DFT results

With GGA-PBEsol, we obtain for the (110) surface of FeAl in Pm-3m (8.0 Å film) a workfunction of 4.7 eV.

With GGA-PBE, we obtain for a neutral In-site vacancy (next to 2 As and 2 P) in In2Ga2P3As in Pmm2, #25 (32 atoms/cell) a calculated largest spacing between adjacent energy levels near the Fermi level of 0.333 eV and a calculated HOMO-LUMO gap of 0.000 eV.

Calculations on a (0001)-oriented InGaO3 surface in R-3, #148 (film thickness 18.6 Å) with DFT-LDA yield a surface energy γ of 1.4 J m-2.

With GGA-PBEsol, we obtain for In3GaAs2Sb2 in Cm a V/N of 30 Å^3/atom.

Calculations on a (010)-oriented Zr4CrN5 surface in Immm, #71 (film thickness 4.5 Å) with HSE yield a calculated Eg of 0.0 eV.

Calculations on Si substituting for Ge in α-cristobalite GeO2 in P41212, #92 (1/8 substitution) with mBJ yield a calculated largest spacing between adjacent energy levels near the Fermi level of 6.260 eV and a calculated HOMO-LUMO gap of 6.260 eV. As measured, undoped GeO2 (rutile, P42/mnm) has a band gap of 4.68 eV (10 K, optical absorption).

With TPSS, we obtain for a neutral Y-site vacancy in AgYO2 in P63/mmc, #194 (32 atoms/cell) a calculated largest spacing between adjacent energy levels near the Fermi level of 2.360 eV and a calculated HOMO-LUMO gap of 0.000 eV.

Calculations on a neutral Ga-site vacancy in zinc-blende GaSb (32-atom supercell, Sb-rich conditions) with PBE+D3 (remark: doubtful: it includes the strain energy of another functional's geometry) yield a formation enthalpy of 2.0 eV.

Calculations on a (111)-oriented L12 MnPt3 surface in Pm-3m, #221 (film thickness 4.5 Å) with GGA-PBEsol yield an average nearest-neighbour interatomic distance of 2.694 angstrom, a slab thickness between the outermost nuclei of 2.267 angstrom and a smallest interatomic separation of 2.685 angstrom.

Calculations on a (10-10)-oriented Ti4Al2CN surface in P-3m1, #164 (film thickness 5.2 Å) with SevenNet-l3i5 (machine-learned potential) yield a surface energy γ of 1.9 J m-2.

With GGA-PBE, we obtain for MoP2 in Cmc21, #36 a mean density of states in a window of roughly ±0.2 eV centred on EF of 0.162 states/eV per atom.

With LDA (VWN), we obtain for a sheet of Hf2TiSe6 in R-3 (2 layers) (remark: doubtful) a mean density of states in a window of roughly ±0.2 eV centred on EF of 0.132 states/eV per atom.

Calculations on C substituting for N (next to 1 In and 5 Sc) in Sc3InAlN5 in Cm (1 in 15) with r²SCAN yield a lattice constant a of 10.50 angstrom, a lattice constant b of 3.163 angstrom, a c lattice constant of 7.718 angstrom, a mean distance between the dopant and its 6 nearest neighbours of 2.264 angstrom and a per-atom volume change ΔV/V0 of 0.873 %.

With GGA-PBEsol, we obtain for a neutral As vacancy (site 1 of 5) in Ga6PAs5 in P3m1 (36-atom cell) (remark: doubtful) a total spin magnetic moment of the cell of 0.249 μB and a largest on-site spin moment of 0.027 μB.

With GGA-PBEsol, we obtain for SnGe2SiO8 in C2/m, #12 a lattice constant a of 8.794 angstrom, a lattice constant b of 5.870 angstrom and a c lattice constant of 4.483 angstrom.

Calculations on a (11-20) film of Al4C2Si (about 7 Å thick (on the ordered crystal's own axes)) with PBE+D3(BJ) yield a conduction band minimum below the vacuum level of 3.8 eV.

Calculations on a 2D form of In2O2ClBr in Pmm2, #25 (2 layers thick) with HSE06@PBE (remark: doubtful) yield a conduction band minimum below the vacuum level of 5.1 eV.

Calculations on a (001)-oriented cubic ZrN surface (film thickness 11.4 Å) with r²SCAN yield a workfunction of 2.2 eV. As measured, ZrN (Fm-3m) has a work function of 3.9 eV.

With PBE+D3(BJ), we obtain for As substituting for Te (3-fold site) in Sb2STe2 in R3m, #160 (doped with 25% arsenic) a lattice constant a of 4.056 angstrom, a c lattice constant of 28.23 angstrom, a mean distance between the dopant and its 3 nearest neighbours of 2.733 angstrom and a per-atom volume change ΔV/V0 of -5.728 %.

With HSE, we obtain for a neutral B interstitial in CrSe2 in P63/mmc (under +1% of biaxial strain in the (0001) plane, 24-atom cell) (remark: doubtful) a total spin magnetic moment of the cell of 1 μB.

Calculations on the (100) surface of Pd2SnGe in Pmn21 (3.6 Å film) with r2SCAN+rVV10 (remark: doubtful: it includes the strain energy of another functional's geometry) yield a surface energy γ of 1.2 J m-2.

Calculations on a (110)-oriented SiO2 surface in C2221, #20 (film thickness 4.4 Å) with GGA-PBE yield a conduction band minimum below the vacuum level of 2.9 eV. When SiO2 (amorphous) is measured, the electron affinity is 0.9 eV (298 K).

Calculations on a (10-10)-oriented wurtzite ZnSe surface (film thickness 10.3 Å) with HSE06@PBE yield an ionization potential (IP) of 6.3 eV. As measured, ZnSe (F-43m) has an ionisation energy of 6.7 eV (approximate).

With r²SCAN, we obtain for a (10-10)-oriented B4 MgO surface (film thickness 17.2 Å) an ionization potential (IP) of 5.7 eV. When MgO (Fm-3m) is measured, the ionisation energy is 6.7 eV (MIES).